Computed values

Within r2SCAN meta-GGA, Au2Zn15Zr2 in R-3m is found to have a real part of the dielectric function at 633 nm of 0.60 and an imaginary dielectric function ε2(633 nm) of 19.
Within r2SCAN meta-GGA, Mg3Ag4In in P4/mmm is found to have a product of resistivity and electron mean free path along the least favourable axis of 12.2 ×10⁻¹⁶ Ω m².
Within r2SCAN meta-GGA, Au2Mg8Ru in Immm is found to have a DOS(EF) (with SOC) of 0.35 per eV per atom.
Within r2SCAN meta-GGA, Mg2Pd9V in P4/mmm is found to have a heat of formation of -0.42 eV/atom.
Within r2SCAN shifted to the HSE06 gap, AsH2Rb in Pmmn is found to have a static refractive index n(0) of 1.81, an ε_inf of 3.28, a 589 nm refractive index of 1.92, a long-wavelength Δn of 0.106, a birefringence Δn at 589 nm of 0.215 and a lowest photon energy with direct absorption coefficient α_dir ≥ 1 μm⁻¹ of 2.47 eV.
C10H19N2O5P in P-1 was studied in r2SCAN+rVV10 shifted to the HSE06 gap, where its static refractive index n(0) equals 1.60, its ε_inf equals 2.56, its 589 nm refractive index equals 1.61, its long-wavelength Δn equals 0.088, its birefringence Δn at 589 nm equals 0.093 and its constringence equals 64.
AgO2Y in Pnma was studied in HSE06 hybrid DFT, where its calculated lowest direct bandgap equals 2.94 eV and its calculated band-gap energy (incl. SOC) equals 2.94 eV.
Within r2SCAN meta-GGA, Sc2IrSi2 in P4/mbm is found to have a minimum Si–Si interatomic distance of 2.39 angstrom, a closest Ir–Si contact distance of 2.45 angstrom and a closest Sc–Si contact distance of 2.70 angstrom.
Be2H6Ra in C2/c was studied in r2SCAN meta-GGA, where its calculated band gap equals 2.90 eV.
MgAu7 in I4/mmm was studied in r2SCAN meta-GGA, where its 5d orbital population per Au atom (occupied states) equals 9.8 and its EF-referenced center of mass of the occupied Au 5d partial DOS equals -4.47 eV.
Within r2SCAN meta-GGA, FGaMoO4 in P4/nmm is found to have a shear modulus of 50.6 GPa, an E of 131 GPa, a Poisson's ratio of 0.30, a mass density of 4.52 g/cm^3, a hydrostatic bulk modulus of 104 GPa and an A^U of 0.46.
Pt7Sb4Sm3 in C2/m was studied in r2SCAN meta-GGA, where its real part of the dielectric function at 633 nm equals 5.6 and its imaginary dielectric function ε2(633 nm) equals 19.
Within r2SCAN meta-GGA, Hf3O12Sr4Ti in P-1 is found to have a heat of formation of -3.59 eV/atom.
Within r2SCAN meta-GGA, ordered NaBr0.25Cl0.75 in Pm-3m is found to have a heat of formation of -2.02 eV/atom.
NiSnO3 in R-3 was studied in r2SCAN+U, where its conduction-band density-of-states effective mass equals 0.28 m_0, its Nc at 300 K equals 3.7e+18 cm⁻³, its CB1–CB2 separation within the CBM spin channel equals 1.87 eV, its mh* equals 6.4 m_0, its mh* (DOS) equals 13 m_0 and its hole effective density of states (Nv) at 300 K equals 1.2e+21 cm⁻³.
CeCoH6 in R-3m was studied in r2SCAN meta-GGA, where its H quadrupolar coupling magnitude equals 0.073 MHz and its highest nuclear quadrupole resonance frequency of hydrogen equals 0.062 MHz.
TiPd2Zn in I4/mmm was studied in r2SCAN meta-GGA, where its plasma frequency ωp equals 1.76 eV, its rms band velocity at the Fermi level equals 2.47 ×10⁵ m/s, its λ × ρ0 equals 53.3 ×10⁻¹⁶ Ω m², its lowest Drude plasma frequency equals 1.68 eV, its largest principal value of ωp equals 1.80 eV and its resistivity scaling figure of merit ρλ for the best axis equals 43.2 ×10⁻¹⁶ Ω m².
KTbMgBr6 in P-31c was studied in HSE06 hybrid DFT (remark: 4f levels left out), where its calculated band gap equals 5.53 eV.
PtSi3Y in P2/m was studied in r2SCAN meta-GGA, where its electric field gradient Vzz at Y equals 1.80 ×10²¹ V/m² and its asymmetry parameter η of the Y EFG tensor equals 0.17.
K3CePr2Se6 in C2/m was studied in r2SCAN+rVV10, where its local magnetic moment on Ce excluding the Pr 4f moments equals 1.01 μB.
CrPt2Sn4 in R-3m was studied in r2SCAN meta-GGA, where its reflection dip wavelength λ_dip equals 630 nm and its reflectance R(λ_dip) equals 53 %.
Within r2SCAN meta-GGA, AgInPtZr in F-43m is found to have a 5s orbital population per In atom (occupied states) of 1.2, an EF-referenced center of mass of the occupied In 5s partial DOS of -6.58 eV, a 5p orbital population per In atom (occupied states) of 2.6 and an EF-referenced center of mass of the occupied In 5p partial DOS of -3.25 eV.
Within r2SCAN shifted to the HSE06 gap+SOC, BiCsSr in P4/nmm is found to have a calculated absorption onset relative to the band gap of 0.41 eV, a lowest photon energy with direct absorption coefficient α_dir ≥ 10 μm⁻¹ of 1.95 eV, an α at 589 nm (direct transitions only) of 14 per μm and a maximum theoretical PV efficiency for a 0.5-micrometer-thick absorber (direct absorption only) of 21.6 %.
Within r2SCAN meta-GGA, Ca5Ir19P12 in P-62m is found to have a Bader volume averaged over Ca sites of 11.7 Å^3, a Bader volume averaged over Ir sites of 17.4 Å^3 and a Bader volume averaged over P sites of 12.9 Å^3.
Within r2SCAN meta-GGA, In5La2Ni3 in Cmc21 is found to have a volume per atom of 21.3 Å3/atom.
Within r2SCAN meta-GGA, Ag5AuF2 in I4/mmm is found to have a C11 of 120 GPa, a C12 of 111 GPa, a C13 of 92.8 GPa, a C33 of 147 GPa, a C44 of 4.3 GPa and a C66 of 47.3 GPa.
Ni4Y3Zn2 in C2/m was studied in r2SCAN meta-GGA, where its C44 equals 54.1 GPa, its C55 equals 24.9 GPa, its C66 equals 33.1 GPa, its C15 equals -8.1 GPa, its C25 equals 8.6 GPa and its C35 equals 1.8 GPa.
Within r2SCAN shifted to the HSE06 gap, BiNa2O4Sc in P2/m is found to have a lowest photon energy with direct absorption coefficient α_dir ≥ 1 μm⁻¹ of 3.52 eV, a calculated absorption onset relative to the band gap of 0.36 eV, a lowest photon energy with direct absorption coefficient α_dir ≥ 10 μm⁻¹ of 4.20 eV, an α at 589 nm (direct transitions only) of 0.00 per μm and a maximum theoretical PV efficiency for a 0.5-micrometer-thick absorber (direct absorption only) of 1.1 %.
Rb2CdTiS4 in Pmmn was studied in r2SCAN+rVV10 shifted to the HSE06 gap, where its static refractive index n(0) equals 2.11, its ε_inf equals 4.45, its 589 nm refractive index equals 2.24, its long-wavelength Δn equals 0.033, its birefringence Δn at 589 nm equals 0.057 and its constringence equals 10.
Na2ErPuO6 in R-3 was studied in r2SCAN meta-GGA, where its size of the spin moment μS per plutonium atom with spin-orbit interaction, neglecting 4f moments equals 1.09 μB and its net spin magnetic moment with spin-orbit coupling, excluding 4f moments equals 0.06 μB per formula unit.
ZnGa2Se4 (zinc selenogallate) in P-42m was studied in r2SCAN meta-GGA, where its pressure derivative of the band gap equals 80.2 meV/GPa, its calculated volume deformation potential of the band gap aV equals -3.96 eV, its calculated rate of change of the minimum vertical gap with the natural logarithm of volume equals -3.96 eV and its hydrostatic bulk modulus equals 49.4 GPa. As measured, ZnGa2Se4 (defect stannite, I-42m) has a bulk modulus of 47 GPa (powder, 300 K, high-pressure X-ray diffraction).
Within HSE06 hybrid DFT, Cl8Fe2Fr3 in C2/m is found to have a size of the largest magnetic moment inside any iron atomic sphere of 3.75 μB.